Ge1 Si1 Y1 (space group P6<sub>3</sub>/mmc, hexagonal) / OFR2 (remark: doubtful: it includes the strain energy of another functional's geometry) / formation energy: -0.51 eV per atom
Pt5 Ta1 (space group C2/m, monoclinic) / DFT (PBEsol) / DOS near E<sub>F</sub> (about ±0.2 eV): 0.664 states/eV per atom / Voigt–Reuss–Hill shear modulus: 107.2 GPa / E<sub>VRH</sub>: 285.8 GPa / ν (Hill average): 0.334 / polycrystalline longitudinal sound velocity: 4.526 km/s / speed of sound (shear waves, polycrystal): 2.261 km/s
Cu1 F6 K1 (space group R-3, rhombohedral) / DFT (r2SCAN) (remark: doubtful: two programs disagree under PBEsol) / computed electronic band gap: 1.23 eV
Co2 Mn2 Y1 (space group I4/mmm, tetragonal), ε<sub>biax</sub> = -0.5% in the (110) plane / DFT (r2SCAN) (remark: doubtful) / volume: 15.4 Å3/atom
Co3NiCu2 (space group Amm2) / DFT (r2SCAN) (remark: doubtful: it includes the strain energy of another functional's geometry) / formation energy: 0.10 eV per atom
C<sub>6</sub>H<sub>14</sub>P<sub>4</sub>O<sub>4</sub>Te<sub>2</sub> (space group P-1, triclinic), ε<sub>biax</sub> = -1.2% in the (001) plane / r²SCAN+D3(BJ) / computed direct band gap: 0.768 eV
Cu4P2BrCl (space group I-4) / DFT (r2SCAN) / computed electronic band gap: 0.00 eV
rutile GeO<sub>2</sub> (space group P4<sub>2</sub>/mnm, tetragonal), +1% [100] uniaxial strain / PBE0@PBE / computed electronic band gap: 4.16 eV; vs lab value: unstrained GeO2 (rutile, P42/mnm): band gap = 4.6 eV (single crystal, spectroscopic ellipsometry)
YInHf2O7 (space group Imma), on the lattice of YInIr2O7 / DFT (PBEsol) / computed direct band gap: 1.328 eV
Al2 C2 Mo1 V3 (space group P3m1, trigonal) / SCAN+rVV10 / DOS near E<sub>F</sub> (about ±0.2 eV): 0.552 states/eV per atom
C<sub>2</sub>H<sub>8</sub>CdI<sub>2</sub>N<sub>4</sub>Se<sub>2</sub> (space group P2<sub>1</sub>/c, monoclinic), lattice parameters set to C<sub>2</sub>H<sub>8</sub>CdI<sub>2</sub>N<sub>4</sub>S<sub>2</sub> values / DFT (PBEsol) / computed electronic band gap: 2.83 eV
Au1 Fe1 Pt6 (space group P4/mmm, tetragonal) / EAM (force field) / lowest optical phonon frequency at Γ (imaginary shown as negative): 71.68 cm^-1
C<sub>2</sub>H<sub>12</sub>N<sub>12</sub>O<sub>4</sub> (space group C2/c, monoclinic), P = 2 GPa / rVV10 (remark: doubtful: two programs disagree under rVV10) / effective mass of electrons: 8.53 m₀
H4 Sr1 Ti1 (space group R-3m, rhombohedral) / DFT (r2SCAN) / formation energy: -0.38 eV per atom
Cd2 La1 Rh1 (space group Cmcm, orthorhombic) / optB86b-vdW / DOS near E<sub>F</sub> (about ±0.2 eV): 0.569 states/eV per atom
O4 Sr1 (space group P2/m, monoclinic) / r²SCAN-L / R(589 nm): 0.146 % / refractive index at 589 nm: 0.930 / extinction coefficient k at 589 nm: 0.025 / refractive index at 193 nm: 1.724 / extinction coefficient k at 193 nm: 0.484
BaZnCu2P2 (space group P-3m1) / rSCAN / computed electronic band gap: 0.00 eV
CoNiGa2 (space group P4mm) / MACE-MPA-0 (machine-learned potential) / formation energy: -0.33 eV per atom
A15 V3Si (space group Pm-3n) / rSCAN / DOS near E<sub>F</sub> (about ±0.2 eV): 1.466 states/eV per atom
Pb8Cd2SeS5Te4 (space group Cm) / hybrid DFT (HSE06) / computed electronic band gap: 0.96 eV
Cd3 Se1 Sn1 Te3 (space group R3m, rhombohedral), lattice parameters set to Pb<sub>3</sub>SnSeTe<sub>3</sub> values / DFT (PBEsol) / nearest-neighbor distance averaged over all atoms: 2.876 angstrom / mean distance d<sub>avg</sub> of the 6 nearest atoms from the Cd site: 3.187 angstrom
Hg4 S1 Se2 Te1 (space group R3m, rhombohedral) / hybrid DFT (HSE06) (remark: doubtful: it includes the strain energy of another functional's geometry) / formation energy: -0.25 eV per atom
In6AsN5 (space group P31m) / DFT (LDA) (remark: doubtful: it includes the strain energy of another functional's geometry) / formation energy: -0.10 eV per atom
Sr2Nb3O8 (space group C2/m) / MACE-MPA-0 (machine-learned potential) (remark: without LO-TO splitting) / maximum zone-center phonon frequency (no LO-TO splitting): 614 cm^-1